Computed values

monoclinic HfCu2Tl2S4 (space group C2/m, no. 12) | DFT (r2SCAN) | elastic shear modulus: 24 GPa | Young modulus: 61 GPa
orthorhombic GaNdO3 (space group Pnma, no. 62) | DFT (r2SCAN) | elastic shear modulus: 90 GPa | Young modulus: 232 GPa [measured: shear modulus = 92.4 GPa (77 K, ultrasonic elastic constants)]